DFT results

tetragonal PdHf2 in I4/mmm / PET-MAD-S 1.6 (machine-learned potential) / volume 19.3 Å³ per atom [lab value: volume 19.48 Å³/atom (diffraction)]
cubic Cs2SeCl6 in Fm-3m / LDA / volume 26.0 Å³ per atom [lab value: volume 30.00 Å³/atom (diffraction)]
trigonal TaSiC2 in P3m1 / r²SCAN / volume 12.3 Å³ per atom
rhombohedral InNaF2 in R-3m / optB88-vdW / volume 15.9 Å³ per atom
PtCu3 in Pm-3m / GGA-PBE / volume 13.0 Å³ per atom
trigonal TiSiC2 in P3m1, +0.75% uniaxial strain along [11-20] / r²SCAN / volume 11.7 Å³ per atom
Li2CN2 in I4/mmm, +1% uniaxial strain along [001] / r²SCAN / volume 11.6 Å³ per atom [lab value: unstrained Li2CN2 (I4/mmm): volume 11.78 Å³/atom (diffraction)]
tetragonal SnSi5 in I-4m2, -1.5% biaxial strain in the (001) plane / r²SCAN / volume 21.8 Å³ per atom
Ru3Rh in Pm-3m / SCAN / volume 13.2 Å³ per atom
D022 Al3Ti in I4/mmm / GGA-PBEsol / volume 15.6 Å³ per atom
chalcopyrite AgAlS2 in I-42d / GGA-PBEsol / volume 20.7 Å³ per atom [lab value: volume 20.80 Å³/atom (diffraction)]
wurtzite ZnTe / GGA-PBEsol / volume 27.7 Å³ per atom [lab value: volume 27.59 Å³/atom (diffraction)]
rock-salt SrS / GGA-PBEsol / volume 26.7 Å³ per atom [lab value: volume 27.26 Å³/atom (diffraction)]
hexagonal Li3As in P6_3/mmc, +1% uniaxial strain along [0001] / PET-OMat-S (machine-learned potential) / volume 16.2 Å³ per atom [lab value: unstrained Li3As (P63/mmc): volume 16.27 Å³/atom (diffraction)]
face-centered cubic Al / PBE+D3(BJ) / volume 15.8 Å³ per atom [lab value: volume 16.60 Å³/atom (diffraction)]
rhombohedral InNaO2 in R-3m / GGA-PBEsol / volume 15.2 Å³ per atom